According to PBE+D3, AgGaSeTe (P3m1) has a calculated electronic band gap of 0.00 eV.

At the HSE06@PBE level, orthorhombic tridymite (SiO2) (C2221, #20) (-0.75% (001) biaxial strain) shows a calculated electronic band gap of 7.43 eV. Measurements on unstrained SiO2 (amorphous, fused silica) find a band gap of 9.0 eV (298 K).

According to GGA-PBE, orthorhombic KLaPt2Sb2 (Pmm2, #25) (-1% (001) biaxial strain) has a calculated electronic band gap of 0.00 eV.

At the PBE0 level, hexagonal InSb (P63mc, #186) (in the GaSb lattice) shows a calculated electronic band gap of 1.70 eV. Measurements on unstrained InSb (sphalerite, F-43m) find a band gap of 0.17 eV (300 K, direct).

According to GGA-PBE, Ba2Sr2MoRuO8 (Amm2) (+2% biaxial strain in the (001) plane, other dimensions held) has a calculated electronic band gap of 0.29 eV.

At the PW91 level, trigonal MgSiN2 (P3m1, #156) shows a calculated electronic band gap of 1.62 eV. In the lab, MgSiN2 (Pna21) shows a band gap of 5.6 eV (X-ray emission and absorption).

At the PBE0@PBE level, monoclinic InAlGa2As4 (Cm, #8) shows a calculated electronic band gap of 1.41 eV.

At the GGA-PBEsol level, tetragonal PbZrO3 (P4mm, #99) (+1% (001) biaxial strain) shows a calculated electronic band gap of 2.11 eV.

At the r²SCAN level, Ta2Nb3As5 (C2/m) (at 12 GPa) shows a calculated electronic band gap of 0.00 eV.

At the HSE06@PBE level, h-BN ([11-20] axis strained by +1.6%, remaining dimensions unchanged) shows a calculated electronic band gap of 4.73 eV. As measured, unstrained BN (hexagonal, P63/mmc) has a band gap of 6.4 eV (approximate).

According to GGA-PBE, BaSrGa4 (Pmmm) has a calculated electronic band gap of 0.00 eV.

At the GGA-PBEsol level, rhombohedral Co4GaGe3 (R3, #146) (+2% biaxial (11-20) strain at constant perpendicular cell length) shows a calculated electronic band gap of 0.00 eV.

According to DFT-LDA, PbSb2O6-type SrSb2O6 (P-31m, #162) (-3.6% (0001) biaxial strain) has a calculated electronic band gap of 3.22 eV. In the lab, unstrained SrSb2O6 (P-31m) shows a band gap of 5.0 eV (powder, optical).

According to GGA-PBE, tetragonal HfTa2Nb2N5 (I4mm, #107) has a calculated electronic band gap of 0.00 eV.

At the r²SCAN level, monoclinic V2TaCrC4 (C2/m, #12) (in the V2TaMoC4 lattice) shows a calculated electronic band gap of 0.00 eV.

According to vdW-DF-cx, hexagonal NbMoN2 (P63/mmc, #194) (under uniaxial strain of +1.6% in the [0001] direction) has a calculated electronic band gap of 0.00 eV.

At the GW (G0W0 from PBE) level, trigonal Mg2SSe (P3m1, #156) (at 4 GPa) shows a calculated electronic band gap of 4.52 eV.

At the rSCAN level, hexagonal Be3InPSb2 (P-6m2, #187) shows a calculated electronic band gap of 0.00 eV.

At the PBEsol0 level, orthorhombic Al3PAs2 (Imm2, #44) (under uniaxial strain of +1% in the [100] direction) shows a calculated electronic band gap of 2.79 eV.

According to HSE06@PBE, cubic Mg3ZnO4 (Pm-3m, #221) (under uniaxial strain of -3% in the [111] direction) has a calculated electronic band gap of 4.09 eV.

According to HSE06@PBE, hexagonal Na2O (P63/mmc, #194) has a calculated electronic band gap of 2.99 eV.

According to HSE06@PBE, monoclinic Be2ZnCdO4 (Pm, #6) ([100] axis strained by -1.5%, remaining dimensions unchanged) has a calculated electronic band gap of 3.01 eV.

According to GLLB-SC, CdZnPt2F12 (P-1) (-4.5% biaxial strain in the (001) plane) has a calculated electronic band gap of 3.60 eV.

According to GGA-PBEsol, orthorhombic CaZn2Cu3 (Cmmm, #65) (under uniaxial strain of +1.5% in the [100] direction) has a calculated electronic band gap of 0.00 eV.

According to r²SCAN, α-alane (AlH3) (under uniaxial strain of -2% in the [0001] direction) has a calculated electronic band gap of 3.24 eV. In the lab, unstrained AlH3 (R-3c) shows an optical gap of 3.72 eV (powder, UV-vis diffuse reflectance absorption edge).

According to GW (G0W0 from PBE), InGaAl2O6 (R3) has a calculated electronic band gap of 5.20 eV.

According to GGA-PBE, CaCu2O2 (I41/amd) (at 10 GPa) has a calculated electronic band gap of 1.22 eV.

At the r²SCAN level, Ti2CSn MAX phase ([0001]–[1-100] shear strain: +4.5%) shows a calculated electronic band gap of 0.00 eV.

At the GW (G0W0 from PBE) level, hexagonal InS (P63/mmc, #194) shows a calculated electronic band gap of 1.48 eV. Experimentally, InS (orthorhombic, Pnnm) has a band gap of 2.11 eV (single crystal, 10 K, optical absorption).

According to GW (G0W0 from PBE), rocksalt KBr (Fm-3m, #225) has a calculated electronic band gap of 6.91 eV. Experimentally, KBr (Fm-3m) has a band gap of 7.4 eV.

According to DFT-LDA, orthorhombic TiTa (Cmmm, #65) has a calculated electronic band gap of 0.00 eV.

At the r²SCAN level, Ag2Ga2TeSe3 (Fmm2) shows a calculated electronic band gap of 0.15 eV.